DFT results

| Compound | Symmetry | System | experimental value | Method | Remark | Result |
|---|---|---|---|---|---|---|
| Na3LiTe2 | Pn-3m | - | - | PET-OMAD-S (machine-learned potential) | - | compression modulus 21 GPa |
| TiMoC | R3m | - | - | MACE-MPA-0 (machine-learned potential) | without LO-TO splitting | highest-frequency Γ mode without LO–TO splitting 502 cm-1 |
| AuPd2CuSn2 | P-3m1 | - | - | PET-MAD-S 1.6 (machine-learned potential) | - | ΔEf -0.2 eV/atom |
| zinc blende aluminum monophosphide | - | at 4.5 GPa | AlP (F-43m) at ambient pressure: smallest direct gap = 3.62 eV | GW (G0W0@PBEsol) | - | calculated Eg^dir 4.480 eV |
| B2 MgPd | - | - | - | DFT (LDA) | doubtful | avg. Fermi velocity vF 6.183 10⁵ m/s |
| Ba₄TeS₃ | Pm3̄m | - | - | DFT-PBEsol | - | crystal density 4.647 g/cm^3; mean nearest-neighbor separation 3.256 Å; a-axis length 6.513 Å; average distance from S to its 6 nearest neighbors 3.256 Å; average distance from Te to its 6 nearest neighbors 3.256 Å |
| D022 tantalum trialuminide | I4/mmm | - | resistivity = 141.9 μΩ cm | DFT-PBEsol | doubtful | phonon resistivity ρph perpendicular to c at T = 300 K 24.33 μΩ-cm; phonon resistivity ρph parallel to c at T = 300 K 22.44 μΩ-cm; dimensionless electron–phonon coupling λel-ph 0.120; electron mean free path λ (300 K) 30.05 nm |
| gersdorffite (nickel arsenide sulfide) | P2₁3 | - | - | DFT-PBEsol | - | average DOS within approximately ±0.4 eV of the Fermi level 0.491 states/eV per atom; G_VRH 68.11 GPa; E_VRH 173.9 GPa; elastic stiffness constant C11 245.7 GPa; elastic stiffness constant C12 71.91 GPa; elastic stiffness constant C44 57.84 GPa |
| MgGeO3 | R-3c | - | MgGeO3 (phase not stated): formation enthalpy = -1208.3 kJ/mol (298 K) | DFT-r2SCAN | doubtful: it includes the strain energy of another functional's geometry | ΔEf -2.1 eV/atom |
| YAlNAs | P3m1 | - | - | DFT-PBEsol | - | crystal density 4.248 g/cm^3; mean nearest-neighbor separation 2.117 Å; a-axis length 3.912 Å; unit-cell edge length c 6.042 Å; mean distance d_avg of the 3 nearest atoms from the Y site 2.289 Å |
| AlB2-type vanadium diboride | - | +6.75% shear strain between [0001] and [11-20] | unstrained VB2 (P6/mmm): resistivity = 13 μΩ cm (295 K, handbook value) | DFT-r2SCAN | - | room-temperature resistivity 9 μΩ-cm |
| ScAlN₂ | R3m | +0.8% uniaxial strain along [1-100] | - | DFT-PBEsol | doubtful | mh* (harmonic average over directions) 2.141 m_e |
| TiSiC₂ | P4̄m2 | - | - | vdW-DF-cx | - | average electron effective mass 0.45 m_e |
| body-centered cubic elemental potassium | - | -2.4% biaxial strain in the (110) plane | unstrained K (Im-3m): electron–phonon coupling constant = 0.11 (point-contact (transport-like) lambda, free-electron model, point-contact spectroscopy) | DFT-r2SCAN | - | dimensionless electron–phonon coupling λel-ph 0.093; electron mean free path λ (300 K) 74.67 nm |
| fcc metallic silver | - | +1.5% biaxial strain in the (001) plane, other dimensions held | unstrained Ag (Fm-3m): plasma energy = 8.9 eV (Drude fit to optical data), plasma energy = 9.12 eV (Drude model), plasma energy = 9.02 eV (Drude fit to optical data) | DFT-PBE | - | average DOS within approximately ±0.2 eV of the Fermi level 0.281 states/eV per atom; avg. Fermi velocity vF 13.80 10⁵ m/s; unscreened plasma energy averaged over polarisation directions 8.875 eV; intraband plasma energy for polarisation parallel to the basal plane 8.875 eV; ωp ∥ c 8.874 eV; direction-averaged ρλ 8.808 10⁻¹⁶ Ω m² |
| L12 ScIn₃ | - | - | - | PET-OMAD-S (machine-learned potential) | - | ΔEf -0.4 eV/atom |